Q: What does r²SCAN give for Ca2Pt8P (Amm2)?
A: The shear modulus of elasticity is 61 GPa and the modulus of elasticity is 164 GPa.

Q: What does r²SCAN give for FeAl (Imma)?
A: The rms group velocity of electrons at the Fermi energy is 2.87 10⁵ m/s, the plasma energy along the a direction is 2.60 eV, the b-axis plasma frequency is 2.67 eV and the plasma frequency for light polarized along c is 2.61 eV.

Task: estimate the r²SCAN result for Hf2TeO6 (P21).
Answer: shear modulus of elasticity 52 GPa and modulus of elasticity 126 GPa

Q: What does r2SCAN+rVV10 give for Cd2PCl (Pna21)?
A: The E_form is -0.57 eV atom⁻¹.

Task: estimate the HSE06 result for CaSiP2 (I-42d).
Answer: theoretical band gap 2.05 eV

Q: What does r²SCAN give for orthorhombic FeS2?
A: The magnetic moment per atom is 0.00 μB per atom.

Q: What does r²SCAN give for Hf3Zr2N4 (C2/m)?
A: The bulk modulus K is 228 GPa.

Q: What does HSEsol give for Ag16Cd7SnSi8Se24S8 (Cm)?
A: The theoretical band gap is 1.63 eV.

Task: estimate the r2SCAN+rVV10 result for the (321) surface of InTh4Te3 (Im-3m).
Answer: surface energy 1.11 J/m2

Task: estimate the r²SCAN result for ZrMnGe (I4/mmm).
Answer: average formation energy E_f for a vacancy set 2.20 eV

Q: What does r²SCAN give for B27 FeB?
A: The V/N is 8.1 Å3/atom.
When FeB (Pnma) is measured, the volume is 8.23 Å³/atom (300 K, diffraction).

Task: estimate the r2SCAN+rVV10 result for Ac2O3 (P-3m1).
Answer: theoretical band gap 4.04 eV

Task: estimate the r²SCAN result for SrScGaSiO6 (P21/c).
Answer: bulk modulus K 123 GPa

Task: estimate the r²SCAN result for Ir3BeGa2 (P4mm).
Answer: theoretical band gap 0.00 eV

Task: estimate the HSE06 result for Cs3(H2S)3(SeH)2Br (Cm).
Answer: magnetic moment per atom 0.00 μB per atom

Q: What does r²SCAN give for ZrSb (111) (Cmcm)?
A: The surface energy is 0.65 J/m2.